- orthorhombic ordered GaP0.4As0.6 in Imm2, +2% axial strain along [010] at fixed cross-section: HSE06@PBE theoretical band gap 1.6 eV [observed: unstrained GaP0.4As0.6 (alloy, F-43m): band gap = 1.91 eV (300 K)]
- Li2Ca in Fd-3m: DFT (LDA) energy of formation 0.0 eV per atom [observed: Li2Ca (P63/mmc): formation enthalpy = -8.099 kJ/mol, or -0.02798 eV/atom (solution calorimetry in liquid Al)]
- trigonal Ga3P2As in P3m1: HSE06@PBE theoretical smallest direct gap 2.252 eV
- B1 CaTe, +2% [001] uniaxial strain: DFT (PBEsol) energy relative to the unstrained cell 3.142 meV/atom, uniaxial stress, positive in tension 1.594 GPa
- monoclinic indium gallium antimonide In2GaSb3 in Cm: DFT (PBEsol) density 5.652 g/cm³, mean distance to the nearest neighbour 2.724 Å, lattice constant a 23.44 Å, lattice constant b 4.515 Å, lattice constant c 7.825 Å, β of the conventional cell 109.4 °
- triclinic ordered ZnSn0.25Ge0.25Si0.5N2 in P1, -2% (001) biaxial strain: DFT (PBE) lattice constant a 5.127 Å, lattice constant b 5.388 Å, lattice constant c 6.575 Å, density 5.678 g/cm³, mean distance to the nearest neighbour 1.843 Å, shortest distance from N to its first shell of neighbours 1.731 Å
- Sc2InN3 in C2/c: DFT (PBEsol) volume 12 Å³ per atom
- TaSi3C2Ge2 in P3m1: DFT (PBE) (remark: doubtful: it includes the strain energy of another functional's geometry) energy of formation 0.2 eV per atom
- rhombohedral bismuth aluminum oxide BiAlO3 in R3m: HSE06@PBE theoretical band gap 4.0 eV
- monoclinic Fe-Co-Pt-Ni compound Fe3Co3PtNi5 in Pm, +2.4% [001] uniaxial strain: DFT (PBEsol) lattice constant a 5.031 Å, lattice constant b 3.465 Å, lattice constant c 8.081 Å, density 10.37 g/cm³, mean distance to the nearest neighbour 2.445 Å, shortest distance from Co to its first shell of neighbours 2.396 Å
- trigonal yttrium aluminum nitride YAl2N3 in P3m1: DFT (PBE) lowest optical phonon at the zone centre (negative if imaginary) 83.92 cm⁻¹
- Bi3SbS6, sheet: PW91 (remark: doubtful) ionization potential 6.0 eV
- B1 BaO: PET-MAD-S 1.6 (machine-learned potential) longitudinal speed of sound in a polycrystal 4.629 km/s, transverse speed of sound in a polycrystal 2.615 km/s, elastic Debye temperature 312.6 K [observed: longitudinal speed of sound = 4.489 km/s (rock salt, 280 K, adiabatic, Hill average of single-crystal constants, ultrasonic pulse), transverse speed of sound = 2.43 km/s (rock salt, 298 K, adiabatic, Hill average of single-crystal constants, ultrasonic pulse), Debye temperature = 291.6 K (rock salt, 298 K, from elastic constants, Hill average of single-crystal constants)]
- monoclinic lead zirconium titanium oxide Pb3ZrTi2O9 in Pm: DFT (PBEsol) (remark: doubtful) mean electron mass 1.00 electron masses
- trigonal ZnSiN2 in P3m1: GW (G₀W₀@PBE) theoretical smallest direct gap 1.749 eV
- trigonal Ga6N5P in P3m1: PET-OMAD-S (machine-learned potential) elastic constant C44 73.97 GPa